Simulation summary

SrZnOTe in P63mc | TASK | calculated direct–fundamental bandgap difference (TASK): 0.04 eV
Y4CuS3 in #65 | Boltzmann equation in the hybrid HSE06 (remark: without scattering by electrons; metallic, and in good metals electrons carry most of the heat; the lattice part leaves out scattering by electrons, so may be too high) | lattice thermal conductivity anisotropy ratio κ_max/κ_min at 300 K (BTE, HSE06): 1.05 | κL along the lowest-κ direction at 300 K (HSE06, BTE): 13.06 W/m·K | Tr(κph)/3 at 300 K at the HSE06 level: 13.28 W/m·K
Y5SeS4 in #87 | linear response in r2SCAN | λe-ph: 0.73
BeSnSb2 in #122, start: r²SCAN | G0W0 from r2SCAN | minimum direct band gap Eg (G0W0 on r2SCAN): 0.89 eV | minimum direct gap minus fundamental gap from G0W0 on top of r2SCAN: 0.19 eV
Sr5CaO6 in #12 | DFT-r2SCAN | crystal density: 4.79 g/cc | decomposition energy ΔEd (compound minus competing phases): 17 meV/atom | cohesive energy per atom: 5.33 eV per atom
CdIn4Sb4S in R3m, (11-20) surface | r2SCAN+rVV10 | γ_surf: 0.50 J m-2
Ca2Pd2Cu in #71 | r2SCAN, for the best-conducting or the mean polarisation | lowest plasmon energy ħω_p (highest-conductivity or averaged polarization): 7.43 eV
Sc3TlB in #221 | DFT-r2SCAN | volume per atom: 20.4 Å3/atom; vs observed: volume 18.47 Å³/atom (diffraction)
Li2Se2 in P63/mmc, (0001) surface | DFT-r2SCAN | γ_surf: 0.35 J m-2
Ba2RuO5 in #107 | DFT-r2SCAN | calculated lowest direct bandgap: 0.84 eV
Sr2Sn in #62, donors: 5, acceptors: 5, bias: 0.3 | Kwant, on bands from r2SCAN with spin-orbit coupling | tunnelling current at a reverse bias of 0.3 V: 5.17 log₁₀ of A/cm² | zero-bias specific tunnel resistance: -4.2 log₁₀ of Ω cm² | J_peak (forward tunnelling): 2.5 log₁₀ of A/cm²
MgZrRh in #129 | DFT-r2SCAN | crystal density: 6.65 g/cc | decomposition energy ΔEd (compound minus competing phases): 25 meV/atom | cohesive energy per atom: 4.84 eV per atom | N(EF): 0.49 per eV per atom